Q: What does r²SCAN give for ZrTa2Os2Ir (Cmmm)?
A: The E_f is -0.43 eV atom⁻¹.

Q: What does HSE06 give for Ag2S4O13 (P1)?
A: The calculated minimum direct band gap is 5.07 eV.

Q: What does r2SCAN+rVV10 give for Bi4Te2O9Br2 (P4mm)?
A: The net magnetic moment μ is 0.00 μ_B/atom.

Task: estimate the PBE+D3 result for (SBr3)(SO3Cl) (P-1).
Answer: cell volume per atom 25.3 Å^3/atom

Q: What does r²SCAN give for Cu2HfTe3 (C2/m)?
A: The cell volume per atom is 25.1 Å^3/atom.
Measurements on it find a volume of 24.42 Å³/atom (diffraction).

Task: estimate the GGA-PBE result for praseodymium disilicide (PrSi2) (I41/amd).
Answer: E_f -0.59 eV atom⁻¹
Experimentally, PrSi2 (phase not stated) has a formation enthalpy of -184.5 kJ/mol.

Q: What does r2SCAN+rVV10 give for LaI2Br (P-1)?
A: The calculated energy gap is 2.77 eV.

Q: What does r²SCAN give for RaBa2FeO5 (I4/mcm)?
A: The density is 6.66 g/cc, the formation energy with respect to competing phases is -21 meV atom⁻¹ and the cohesive energy per atom is 5.19 eV atom⁻¹.

Task: estimate the HSE06 result for KInI2 (R-3m).
Answer: calculated minimum direct band gap 3.13 eV

Q: What does r2SCAN+U give for perovskite InCrO3?
A: The highest magnetic moment on any atom is 2.41 μ_B, the μ_0M_s is 0.00 T and the min(E_non-FM) − E_FM is -17 meV per magnetic atom.
In experiments on it, the ordered moment is 2.5 μB (for Cr, 1.5 K, neutron powder diffraction).

Q: What does GGA-PBE give for Cs3VO4 (I-42m)?
A: The cell volume per atom is 25.1 Å^3/atom.

Task: estimate the r2SCAN+rVV10 result for alpha-ZrNI (Pmmn).
Answer: cell volume per atom 24.3 Å^3/atom

Q: What does GGA-PBE give for lutetium arsenate (LuAsO4) (Cmcm)?
A: The E_f is -2.25 eV atom⁻¹.

Q: What does HSE06 give for Ca2AlNbO6 (P21/c)?
A: The cell volume per atom is 11.0 Å^3/atom.

Task: estimate the GGA-PBE result for LuRu4B4 (P42/nmc).
Answer: cell volume per atom 11.6 Å^3/atom
As measured, LuRu4B4 (I41/acd) has a volume of 11.43 Å³/atom (diffraction).

Task: estimate the r2SCAN+U result for Co4U2O9 (P3c1).
Answer: highest magnetic moment on any atom 2.61 μ_B, μ_0M_s 0.00 T and min(E_non-FM) − E_FM -12 meV per magnetic atom

Q: What does r2SCAN+rVV10 give for NiCo3O3F2 (P3m1)?
A: The calculated minimum direct band gap is 1.46 eV.

Task: estimate the DD-RSH-CAM with spin-orbit coupling result for ZnAl2SnN4 (I-4).
Answer: calculated energy gap 3.61 eV

Task: estimate the r2SCAN+rVV10 result for CsAgF5 (P4/nmm).
Answer: net magnetic moment μ 0.00 μ_B/atom

Q: What does r²SCAN give for CuZrF6 (P-1) (remark: the magnetic order is undecided)?
A: The highest magnetic moment on any atom is 0.81 μ_B, the μ_0M_s is 0.10 T and the min(E_non-FM) − E_FM is 0.0 meV per magnetic atom.

Q: What does r²SCAN give for SrSiH2 (Pnma)?
A: The density is 3.10 g/cc, the formation energy with respect to competing phases is 59 meV atom⁻¹ and the cohesive energy per atom is 3.22 eV atom⁻¹.

Q: What does a study of an altermagnet's splitting in HSE06 (with r2SCAN+U's k-mesh correction) give for lithium iron(III) oxide (LiFeO2) (Pnnm)?
A: The average altermagnetic splitting ⟨ΔE⟩ from HSE06 is 0.159 eV.

Q: What does HSE06 give for TiBAsO6 (P-1)?
A: The E_f is -2.20 eV atom⁻¹.

Q: What does HSE06 give for calcium hydride bromide (CaHBr) (P4/nmm)?
A: The calculated energy gap is 5.20 eV.

Q: What does r²SCAN give for Cu7TlSn (P4/nmm)?
A: The E_f is 0.04 eV atom⁻¹.

Task: estimate the RPBE result for CsCo2As2 (I4/mmm) (compare: mixture).
Answer: volume V from the Hammer–Hansen–Nørskov functional (RPBE) 23.08 Å^3/atom and RPBE formation energy -0.314 eV atom⁻¹

Q: What does r²SCAN give for barium fluorosilicate (BaSiF6) (R-3)?
A: The density is 4.47 g/cc, the formation energy with respect to competing phases is -159 meV atom⁻¹ and the cohesive energy per atom is 5.34 eV atom⁻¹.
Experiment gives BaSiF6 (R-3m) a density of 4.279 g/cm³ (288 K).

Q: What does r²SCAN give for W2NiC2 (I4/mmm) (non-spin-polarized)?
A: The E_f is 0.16 eV atom⁻¹.

Q: What does r²SCAN give for K6FeCrS6 (Cm)?
A: The highest magnetic moment on any atom is 3.46 μ_B, the μ_0M_s is 0.00 T and the min(E_non-FM) − E_FM is -116 meV per magnetic atom.

Task: estimate the r²SCAN result for Rb2NaInF6 (C2/c).
Answer: cell volume per atom 18.4 Å^3/atom

Q: What does GGA-PBEsol give for KY(SO4)2 (C2)?
A: The net magnetic moment μ is 0.00 μ_B/atom.

Task: estimate the GGA-PBE result for U3Rh3Sb4 (I-43d).
Answer: net magnetic moment μ 0.14 μ_B/atom